First-principles data

formula; space group; case; measured; functional; remark; result
Cs3ScO3; C2/m; -; -; DFT-HSE06; -; calculated least direct gap 4.14 eV
SrMo2O2(P2O7)2; P21/c; -; -; r²SCAN+U; -; calculated least direct gap 2.71 eV
K3Hg2Sc3O8; P-1; -; -; DFT-HSE06; -; calculated least direct gap 3.73 eV
rubidium lead trichloride (RbPbCl3); Pnma; -; -; DFT-HSE06; -; calculated least direct gap 4.41 eV
half-Heusler VRuSb; F-43m; -; -; DFT-HSE06; -; calculated least direct gap 1.74 eV
AgSiBS4; I-4; -; -; DFT-HSE06; -; calculated least direct gap 3.56 eV
Tl3InCl6; P312; -; -; HSEsol; -; "calculated least direct gap 3.59 eV; density 4.52 g/cm³; energy above competing phases 74 meV/atom"
hexagonal lanthanum bromide; -; -; optical gap 5.4 eV (10 K, synchrotron luminescence excitation spectra); DFT-HSE06; -; calculated least direct gap 4.63 eV
Pr3Au3Bi4; I-43d; spin polarization neglected; -; DFT-PBE; 4f levels left out; calculated least direct gap 0.37 eV
Sr3PbO4; Pm-3m; -; -; DFT-HSE06; -; calculated least direct gap 2.18 eV
phosphorus trifluoride (PF3); P63mc; -; -; DFT-HSE06; -; calculated least direct gap 7.59 eV
NaLiCdSe2; P3m1; -; -; r²SCANh; -; "calculated least direct gap 2.21 eV; density 4.31 g/cm³; energy above competing phases -25 meV/atom"
Cs3V7O16; Cm; -; -; r²SCAN+U; -; calculated least direct gap 0.23 eV
Cs2ZrF6; P-3m1; -; -; DFT-HSE06; -; calculated least direct gap 9.22 eV
LiSrAs; P-6m2; -; -; r²SCAN+rVV10; -; calculated least direct gap 1.31 eV
TlB2F7; P-6m2; -; -; r²SCAN0; -; "calculated least direct gap 8.73 eV; calculated band gap with spin-orbit coupling 7.91 eV; density 3.50 g/cm³; energy above competing phases 30 meV/atom"